Simulation summary

We ran GGA-PBE on manganese dioxide in P42nm, no. 102 and found that its directionally averaged hole effective mass (harmonic mean) is 2.107 m_0 and its largest atomic spin magnetic moment is 2.211 μ_B. In experiments on MnO2 (rutile, P42/mnm), the ordered moment is 2.34 μB (for Mn, neutron scattering).
When KBBF (KBe2BO3F2) (-2.25% (0001) biaxial strain) is calculated with GGA-PBE, the total (electronic + ionic) dielectric constant is 5.3.
When Ag3In3PbSb in Pm is calculated with GGA-PBE, the near-Fermi-level density of states (DOS, window half-width ≈ 0.2 eV) is 0.395 states/eV per atom.
When CdSiMoO6 in P312 is calculated with GGA-PBEsol, the formation energy from the elements is -2.06 eV per atom.